Calculated properties

ordered Ga0.5Al0.5Sb (R3m), uniaxially strained by -0.75% along [0001] | HSE06@PBE | calculated bandgap: 0.81 eV
NbSn2S3Se3 (P3m1), (0001) in-plane biaxial strain of -3% | DFT-LDA | calculated bandgap: 0.00 eV
Nb2VRu3Si3 (Amm2) | SCAN (remark: doubtful: it includes the strain energy of another functional's geometry) | heat of formation: -0.62 eV atom⁻¹
YScGa2O6 (P21/c) | DFT (PBE) | harmonic mean of the directional hole effective masses: 1.178 m₀
ZrPtS4 (C2/m), (100) in-plane biaxial strain of +0.75% | PBE+D3(BJ) | a-axis length: 12.54 angstrom | length of lattice vector b: 3.616 angstrom | cell length c: 5.897 angstrom | density: 5.662 g/cc | mean nearest-neighbour (NN) spacing: 2.451 angstrom | d_min(S–first shell): 2.428 angstrom
Na2LiAlH6 (Fm-3m), +2% uniaxial strain along [110], other dimensions held | DFT (PBEsol) | static εr: 12.7
CuZr (Pm-3m) | DFT (PBE) (remark: doubtful: it includes the strain energy of another functional's geometry) | ΔE relative to Cm: 24.71 meV atom⁻¹
VSn3S8, 2D slab | DFT-LDA | electronic density of states near the Fermi level (within about 0.2 eV): 0.380 states/eV per atom | degree of spin polarisation around EF: 72.26 % | maximum local spin moment: 0.709 μB
ordered CuGa0.5Al0.5O2 (P-3m1) | DFT (PBEsol) | bulk modulus B: 174 GPa
Li2PtCd (F-43m) | DFT (PBEsol) | lowest zone-centre optic mode frequency (negative when imaginary): 133.6 cm^-1
SrMnO3 (P63/mmc), nonmagnetic calculation | r2SCAN meta-GGA | calculated bandgap: 0.00 eV; vs experiment: SrMnO3 (4H hexagonal perovskite, P63/mmc): band gap = 2.5 eV (film, UV-Vis transmission)
YP (Fm-3m) | optB86b-vdW | Voigt-Reuss-Hill Poisson ratio ν_VRH: 0.220 | speed of sound (longitudinal, polycrystalline): 6.238 km s⁻¹ | isotropic aggregate VS: 3.739 km s⁻¹ | Debye temperature derived from elastic moduli: 436.7 K